Simulation summary

Calculations on HgIn (R-3m, rhombohedral) with DFT (PBE) yield a cell parameter a of 3.710 Å, a c lattice constant of 13.60 Å, a calculated density of 9.691 g/cc, an avg. NN distance r_NN of 3.119 Å and a minimum interatomic distance of 3.119 Å. When it is measured, a = 3.576, c = 13.068 Å (diffraction).
With DFT-LDA, we obtain for ordered SnS1.5Se0.5 (Cm, monoclinic) a computed minimum direct energy gap of 1.093 eV.
With HSE06@PBE, we obtain for the (11-20) facet of BGaP2 (P3m1, trigonal) (thickness t = 3.5 Å) a valence band maximum below the vacuum level of 6.03 eV.
With DFT (PBEsol), we obtain for the (010) facet of ordered Mg0.25Zn0.75O (Cm, monoclinic) (thickness t = 8.1 Å) a valence band maximum below the vacuum level of 5.86 eV.
With DFT (PBE), we obtain for monoclinic GaInO3 (remark: doubtful: it includes the strain energy of another functional's geometry) a ΔE_f of -1.71 eV atom⁻¹.
Calculations on the (001) facet of Al6Co (C2/m, monoclinic) (thickness t = 12.7 Å) with DFT (PBE) yield a surface energy γ of 0.94 J/m².
With DFT (PBE), we obtain for the (001) facet of MnP-type vanadium arsenide (Pnma, orthorhombic) (thickness t = 6.3 Å) a work function φ of 4.70 eV.
With PBE+D3(BJ), we obtain for a neutral S vacancy (site 2 of 3) in HfZrS3Se (P3m1) (24-atom cell) (remark: doubtful: the moment doesn't fit the electron count, so bands are partly filled on this k-mesh) a total spin moment per cell of 1.116 Bohr magnetons and a max. atomic spin moment m_s of 0.121 Bohr magnetons.
Calculations on the (100) facet of Hg2MgO6Zn3 (C2, monoclinic) (thickness t = 15.2 Å) with DFT (PBE) yield an electron affinity χ of 5.34 eV.
Calculations on Ge2PbSi (R3m, rhombohedral) with DFT-LDA yield an average DOS within approximately ±0.2 eV of the Fermi level of 0.123 states/eV per atom.
Calculations on epsilon-iron monosilicide with optB86b-vdW (remark: doubtful: it includes the strain energy of another functional's geometry) yield a ΔE_f of -0.53 eV atom⁻¹. In experiments on it, the formation enthalpy is -18.8 kcal/mol (293 K, aluminium solution calorimetry).
With DFT (PBEsol), we obtain for GeO6PbSiSr (Pmmm, orthorhombic) an electron band mass of 0.22 m_e.